With GGA-PBEsol, we obtain for Nb2CAl MAX phase an average volume per atom of 14.3 A^3/atom. With r2SCAN+D3(BJ), we obtain for MgSn5O6 (P4mm) (pressurized to 4 GPa) an average volume per atom of 15.6 A^3/atom. Calculations on Ge2SiC (P-4m2) with GFN1-xTB (tight binding) yield an average volume per atom of 18.0 A^3/atom. Calculations on Al2GaAs3 (I-4m2) with GGA-PBE yield an average volume per atom of 23.6 A^3/atom. Calculations on HfZrO4 (P-4m2) (-1.5% biaxial strain in the (100) plane) with r²SCAN yield an average volume per atom of 11.0 A^3/atom. With GFN1-xTB (tight binding), we obtain for ordered MoSe0.25S1.75 (Cm) (remark: doubtful: it relaxed to a cell whose proportions differ from the given one's by over 8%) an average volume per atom of 18.2 A^3/atom. Calculations on MgGeO2 (P4mm) with rev-vdW-DF2 yield an average volume per atom of 15.5 A^3/atom. With GGA-PBE, we obtain for L10 PdPt (P4/mmm) (ε_biax = -0.75% in the (001) plane) an average volume per atom of 15.3 A^3/atom. With GGA-PBEsol, we obtain for ordered Sn0.5Si0.5C (P63mc) (uniaxial strain ∥ [11-20]: -1.5%) an average volume per atom of 12.9 A^3/atom. Calculations on Co2NiSm4O10 (I4/mmm) with PBE+U yield an average volume per atom of 11.5 A^3/atom. With GGA-PBEsol, we obtain for NaP (P4/mmm) an average volume per atom of 17.1 A^3/atom. Experiment gives NaP (P212121) a volume of 21.60 Å³/atom (diffraction). Calculations on ordered Ba0.5Sr0.5Zr0.5Hf0.5O3 (Pmmm) (pressurized to 10 GPa) with LDA yield an average volume per atom of 13.2 A^3/atom. With PET-OMat-S (machine-learned potential), we obtain for LaInGa (P-6m2) (-1.5% biaxial strain in the (10-10) plane) an average volume per atom of 26.5 A^3/atom. With LDA, we obtain for lonsdaleite (C) (P63/mmc) (at 2 GPa) an average volume per atom of 5.6 A^3/atom. In the lab, C (P63/mmc) at ambient pressure shows a volume of 5.66 Å³/atom (diffraction). Calculations on LaAlO3 (P3m1) with WC (remark: doubtful: it relaxed to a cell whose proportions differ from the given one's by over 8%) yield an average volume per atom of 12.9 A^3/atom. In the lab, LaAlO3 (Pm-3m) shows a volume of 11.08 Å³/atom (diffraction). With GFN1-xTB (tight binding), we obtain for 2H-niobium(IV) selenide (remark: doubtful: it relaxed to a cell whose proportions differ from the given one's by over 8%) an average volume per atom of 17.5 A^3/atom. As measured, it has a volume of 21.44 Å³/atom (diffraction). Calculations on Al3B3N4Sb2 (Amm2) with PBE+D3(BJ) yield an average volume per atom of 13.5 A^3/atom. With PET-OMAD-S (machine-learned potential), we obtain for NbSiC2 (P63mc) (at 20 GPa) an average volume per atom of 11.2 A^3/atom. With GGA-PBEsol, we obtain for ordered Na0.5Li0.5Se (P3m1) (P3m1 chemical order, 25% hetero-pairs) an average volume per atom of 22.0 A^3/atom. With PBE+U, we obtain for V2ZnNiO7 (C2) an average volume per atom of 14.0 A^3/atom. Calculations on perovskite barium zirconium trisulfide with PET-OMat-S (machine-learned potential) yield an average volume per atom of 25.4 A^3/atom. With GGA-PBEsol, we obtain for YNb (R-3m) an average volume per atom of 22.3 A^3/atom. Calculations on tantalum monoarsenide (F-43m) with GGA-PBE yield an average volume per atom of 24.5 A^3/atom. With MACE-MPA-0 (machine-learned potential), we obtain for La2Lu2N3F3 (Pm) (-1% biaxial strain in the (001) plane) an average volume per atom of 16.0 A^3/atom. With LDA, we obtain for wurtzite BeSe (P63mc) an average volume per atom of 16.3 A^3/atom. Calculations on Hf2BiKO6 (Amm2) with GGA-PBEsol yield an average volume per atom of 13.9 A^3/atom. Calculations on ordered In0.5Ga0.5Sb0.5As0.5 (R3m) with GGA-PBEsol yield an average volume per atom of 28.6 A^3/atom. With LDA, we obtain for silver aluminium oxide (P3m1) an average volume per atom of 11.8 A^3/atom. Experiment gives AgAlO2 (P63/mmc) a volume of 11.09 Å³/atom (diffraction). With LDA, we obtain for MgCdZn2O4 (Pmm2) (-3% biaxial strain in the (100) plane) an average volume per atom of 12.0 A^3/atom. Calculations on VMnLa2O6 (Fm-3m) with GGA-PBE (remark: not the ground state) yield an average volume per atom of 12.0 A^3/atom. With PET-OMat-S+D3(BJ) (machine-learned potential), we obtain for SrLaGaO4 (I4mm) (+0.75% biaxial strain in the (110) plane) an average volume per atom of 13.5 A^3/atom. Calculations on dialuminum trisulfide (Cc) with GGA-PBE yield an average volume per atom of 22.5 A^3/atom.